DFT results

At the rev-vdW-DF2 level, Pb2MnTe4 in R-3m shows a cell volume per atom of 31.3 Å^3/atom.

At the PET-OMat-S (machine-learned potential) level, Fe₂S₃N in Cc, #9 shows a cell volume per atom of 11.9 Å^3/atom.

At the HSE06 hybrid DFT level, RhPdP in P4/nmm, #129 shows a cell volume per atom of 14.2 Å^3/atom.

According to SevenNet-l3i5 (machine-learned potential), SrCdS2O8 in R-3 has a cell volume per atom of 13.2 Å^3/atom.

According to PET-OMat-S+D3(BJ) (machine-learned potential), Zr₂TiPd₂Ni₂As₄ in Pm, #6 ((001)-plane biaxial strain: +3%) has a cell volume per atom of 16.8 Å^3/atom.

At the r2SCAN meta-GGA level, SrAl₂SnO₆ in R32, #155 shows a cell volume per atom of 10.4 Å^3/atom.

At the DFT-LDA level, Cs₂CaCd₂S₄ in C2/m, #12 shows a cell volume per atom of 26.3 Å^3/atom.

According to r2SCAN meta-GGA, Sn₆Se₅S in P6̄2m, #189 has a cell volume per atom of 27.3 Å^3/atom.

According to DFT (PBEsol), Al₂Ga₂N₂PAs in Amm2, #38 (Amm2 ordering, 67% unlike pairs) has a cell volume per atom of 15.5 Å^3/atom.

According to DFT (PBEsol), lead(II) selenide in R3m, #160 has a cell volume per atom of 34.1 Å^3/atom. Measurements on PbSe (Fm-3m) find a volume of 28.67 Å³/atom (298 K, diffraction).

According to r²SCAN+D3(BJ)-ATM, C₃H₅N₉ in P1̄, #2 has a cell volume per atom of 9.7 Å^3/atom. As measured, it has a volume of 9.92 Å³/atom (150 K, diffraction).

At the DFT (PBEsol) level, Y₆Ag₄AlGa in C2/m, #12 ((010)-plane biaxial strain: +2.4%) shows a cell volume per atom of 23.5 Å^3/atom.